Within HSE06+D3, skutterudite cobalt triarsenide (remark: without LO-TO splitting) is found to have a highest-frequency Γ mode without LO–TO splitting of 363 1/cm. zinc-blende GaN (F-43m) was studied in MS2 (remark: without LO-TO splitting), where its highest-frequency Γ mode without LO–TO splitting equals 550 1/cm. When GaN (F-43m) is measured, the highest zone-centre phonon is 552 cm⁻¹. Within rev-vdW-DF2, CsCl-type thallium chloride (remark: without LO-TO splitting) is found to have a highest-frequency Γ mode without LO–TO splitting of 56 1/cm. Measurements on it find a zone-centre TO phonon of 63 cm⁻¹ (infrared reflectivity oscillator fit). tetragonal yttrium phosphate was studied in vdW-DF3-opt2 (remark: without LO-TO splitting), where its highest-frequency Γ mode without LO–TO splitting equals 1025 1/cm. As measured, YPO4 (I41/amd) has a highest zone-centre phonon of 1056 cm⁻¹ (295 K, micro-Raman). rocksalt calcium sulfide (Fm-3m, no. 225) was studied in PET-MAD, harmonic, on a structure that the potential relaxed and DFT didn't (remark: without LO-TO splitting), where its highest-frequency Γ mode without LO–TO splitting equals 226 1/cm. Measurements on CaS (Fm-3m) find a highest zone-centre phonon of 229 cm⁻¹ (single crystal, infrared reflection). pyrochlore yttrium dititanate was studied in PBE+D3 (remark: without LO-TO splitting), where its highest-frequency Γ mode without LO–TO splitting equals 768 1/cm. Within optB86b-vdW, ZrSiS (zirconium silicon sulfide) (P4/nmm, no. 129) (remark: without LO-TO splitting) is found to have a highest-frequency Γ mode without LO–TO splitting of 345 1/cm. Measurements on it find a highest zone-centre phonon of 347 cm⁻¹ (tetragonal PbFCl-type, single crystal, 300 K, Raman spectroscopy). Within revTPSS, zircon-type yttrium orthovanadate (remark: without LO-TO splitting) is found to have a highest-frequency Γ mode without LO–TO splitting of 888 1/cm. As measured, it has a highest zone-centre phonon of 891.1 cm⁻¹ (Raman).